crystal  space group  theory  modulus of elasticity in shear [GPa]  tensile modulus [GPa]  measured
Tb3HfS6  Pnnm  r²SCAN+rVV10  49  125  -
Li4ZnP2  Cc  r²SCAN+rVV10  47  108  -
OsTc7N4  R3m  r2SCAN meta-GGA  191  489  -
AcHO  F-43m  r2SCAN meta-GGA  50  127  -
CsSnBi  C2221  r2SCAN meta-GGA  7  18  -
MgAgAu14  P4/mmm  r²SCAN+rVV10  25  71  -
Cd2OSe  I-42d  r2SCAN meta-GGA  15  43  -
Re2IrAl2  I4/mmm  DFT (PBEsol)  144  367  -
Cu3Sn  Pm-3m  r²SCAN+rVV10  50  133  Cu3Sn (Pmmn): shear modulus = 41.69 GPa (293 K, from Young's modulus and Poisson's ratio measured in compression); Cu3Sn (ε): Young's modulus = 133 GPa
Ba2CuNbO6  Fm-3m  r²SCAN+U  86  217  -
potassium beta-alumina (KAl11O17)  -  r2SCAN meta-GGA  86  221  -
scheelite-type sodium bismuth double tungstate  I-4  r²SCAN+rVV10  32  86  -
Na4NbO4  I4/mmm  r2SCAN meta-GGA  64  163  -
(C2H6)(CH4)(HCl)2(PBrF2)  P-1  r²SCAN+rVV10  2  6  -
Li2ScZrSb8O15N  C2  r²SCAN+rVV10  20  54  -
HfPo7O16  C2/c  r2SCAN meta-GGA  47  106  -
ordered GaSb0.75As0.25  P-43m  r²SCAN+rVV10  37  92  -
Mg5Ag2Sb4  P-42m  r2SCAN meta-GGA  21  54  -
In2Te4S  P-1  r²SCAN+rVV10  11  29  -
RaPb2  P-3m1  r2SCAN meta-GGA  16  41  -
HgSe4  P3121  r²SCAN+rVV10  13  33  -
MgAs2  I4122  r2SCAN meta-GGA  20  53  -
IrPtP3S  P21  r2SCAN meta-GGA  133  326  -
erbium oxyselenide  P-3m1  r2SCAN meta-GGA  73  184  -